Simulation summary

[r²SCAN] AlTiTaO6 (space group P42nm): theoretical density = 6.30 g/cm³, decomposition energy (negative if stable) = 25 meV atom⁻¹, energy of cohesion = 6.90 eV/atom
[HSE] Tl₃BS₃ (space group P2₁/m): theoretical direct band gap = 1.83 eV, theoretical energy gap including spin-orbit interaction = 1.37 eV
[r²SCAN] C15 TaV2 (space group Fd-3m): elastic shear modulus = 32 GPa, Young's modulus = 91 GPa; vs lab value: shear modulus = 47.8 GPa (10 K, resonant ultrasound spectroscopy); TaV2 (alloy, Im-3m): Young's modulus = 143.8 GPa (295 K, resonant ultrasound spectroscopy)
[r²SCAN] LiCaP(2 0 1) slab (space group Pnma): surface energy per unit area = 0.99 J/m²